DFT results

When Sc2PCl (No. 69) (under 9 GPa pressure) is calculated with LDA, the atomic volume is 17 Å3/atom.
We ran PET-MAD-S 1.6 (machine-learned potential) on coesite (SiO2) and found that its atomic volume is 11 Å3/atom. In experiments on it, the volume is 11.39 Å³/atom (diffraction).
When Si4CSn3 (No. 6) is calculated with SevenNet-0 (machine-learned potential), the atomic volume is 22 Å3/atom.
When ordered Ga0.75Al0.25N (No. 12) is calculated with PBE, the atomic volume is 9 Å3/atom.
When GaY2N3 (No. 156) is calculated with r2SCAN, the atomic volume is 16 Å3/atom.
When Ba2PbSnSe6 (No. 123) is calculated with PBE, the atomic volume is 33 Å3/atom.
We ran PBEsol on HfZr3Cr2N6 (No. 164) and found that its atomic volume is 11 Å3/atom.
When YAl2N3 (No. 156) is calculated with revPBE, the atomic volume is 13 Å3/atom.
We ran PBE on PbSnSe2 (No. 166) and found that its atomic volume is 29 Å3/atom.
When Hf3ZrNb2N6 (No. 156) is calculated with r2SCAN, the atomic volume is 11 Å3/atom.
When WMoS2Te2 (No. 6) (uniaxial strain ε = +1.6% along [010]) is calculated with PBE+D3(BJ), the atomic volume is 21 Å3/atom.
When AgPtCu2Al8 (No. 21) is calculated with PBE, the atomic volume is 16 Å3/atom.
When SnS (No. 62) (uniaxial strain ε = +2% along [001]) is calculated with PBEsol, the atomic volume is 24 Å3/atom. In the lab, unstrained SnS (Pnma) shows a volume of 24.19 Å³/atom (diffraction).
When SrFePt (Imma) is calculated with SevenNet-0 (machine-learned potential), the atomic volume is 19 Å3/atom.
We ran PET-OMat-S (machine-learned potential) on V2Ir3Cu3 (No. 115) and found that its atomic volume is 13 Å3/atom.
When In4PAs2Sb (No. 6) (-1.5% equibiaxial strain in (001)) is calculated with PBEsol, the atomic volume is 28 Å3/atom.
When rock-salt GeS (Fm-3m) is calculated with PBE, the atomic volume is 20 Å3/atom. As measured, GeS (Pnma) has a volume of 20.48 Å³/atom (diffraction).
We ran MACE-MPA-0 (machine-learned potential) on NiAgCu2 (No. 3) and found that its atomic volume is 13 Å3/atom.
When zinc-blende Si0.5Ge0.5 (under 3 GPa pressure) is calculated with PET-OMat-S (machine-learned potential), the atomic volume is 21 Å3/atom.
When ordered PbSe0.5Te0.5 (No. 156) is calculated with PBE, the atomic volume is 41 Å3/atom.
When anti-NiAs-type NbN is calculated with PET-OMAD-S (machine-learned potential), the atomic volume is 10 Å3/atom. In experiments on it, the volume is 10.55 Å³/atom (diffraction).
We ran r2SCAN on HfZrCrN3 (No. 156) and found that its atomic volume is 11 Å3/atom.
When NaNbO3 (No. 160) is calculated with PBE, the atomic volume is 13 Å3/atom. Measurements on NaNbO3 (Pbcm) find a volume of 11.88 Å³/atom (diffraction).
When ordered Sc0.5Al0.5N (No. 156) (uniaxial strain ε = +3.6% along [11-20]) is calculated with PBE, the atomic volume is 13 Å3/atom.
When Eu2TiO4 (I4/mmm) is calculated with LDA, the atomic volume is 13 Å3/atom.
When SrCaSn2O6 (No. 51) (ordered Pmma structure with 67% unlike-atom pairs) is calculated with r2SCAN, the atomic volume is 13 Å3/atom.
We ran PBEsol on Rb2LiMoF6 (Fm-3m) and found that its atomic volume is 14 Å3/atom.
We ran PBEsol on WMoO5 (No. 38) (+2.4% equibiaxial strain in (001)) and found that its atomic volume is 14 Å3/atom.
We ran MACE-MPA-0 (machine-learned potential) on HfCo6Ge4Si2 (No. 187) (+2% equibiaxial strain in (11-20)) and found that its atomic volume is 13 Å3/atom.
We ran r2SCAN+rVV10 on SnPtSe4 (No. 164) and found that its atomic volume is 24 Å3/atom.
We ran MACE-MPA-0 (machine-learned potential) on polar orthorhombic ZrO2 (uniaxial strain ε = -2.4% along [100]) and found that its atomic volume is 12 Å3/atom. Experimentally, unstrained ZrO2 (Pca21) has a volume of 11.28 Å³/atom (diffraction).
We ran PET-OMat-S (machine-learned potential) on ordered AlP0.25Sb0.75 (No. 25) (+2% equibiaxial strain in (001)) and found that its atomic volume is 28 Å3/atom.